DFT results

Q: What does LAK give for CdHg3Te4 [I-42m]?
A: The volume is 37.9 Å³/atom.

Task: estimate the r2SCAN result for Ca₂AgPt₃ [R-3m].
Answer: volume 19.2 Å³/atom

Q: What does r2SCAN give for SrZrO₃ [Imma]?
A: The volume is 13.9 Å³/atom.
Experimentally, SrZrO3 (Pnma) has a volume of 13.79 Å³/atom (diffraction).

Q: What does PBEsol give for Zn₃TeS₂ [I2₁2₁2₁] ((001)-plane biaxial strain: +3%)?
A: The volume is 20.4 Å³/atom.

Task: estimate the N12 result for hcp Cd [P6₃/mmc].
Answer: volume 21.6 Å³/atom
As measured, it has a volume of 21.59 Å³/atom (diffraction).

Q: What does MS-PBEl give for LaYSbSe [P2/m]?
A: The volume is 29.4 Å³/atom.

Task: estimate the WC result for Ba₂ReH₇ [Cm].
Answer: volume 14.0 Å³/atom

Q: What does r²SCAN+D3(BJ) give for MgS [C2/m]?
A: The volume is 23.2 Å³/atom.
In experiments on MgS (Fm-3m), the volume is 17.61 Å³/atom (diffraction).

Q: What does PET-OMat-S (machine-learned potential) give for Bi₃Sb₂Te [P-3m1] (remark: doubtful: it relaxed to a cell whose proportions differ from the given one's by over 8%)?
A: The volume is 32.9 Å³/atom.

Task: estimate the PBEsol result for Cs₂Mg₂PAs [P4mm].
Answer: volume 29.2 Å³/atom

Q: What does SevenNet-l3i5 (machine-learned potential) give for Tl2CdPbBr6 [R3]?
A: The volume is 37.1 Å³/atom.

Task: estimate the HSE06 result for InSb-IV [Cmcm] ([100] axis strained uniaxially by +1.2%).
Answer: volume 28.2 Å³/atom
In the lab, unstrained InSb (F-43m) shows a volume of 33.85 Å³/atom (diffraction).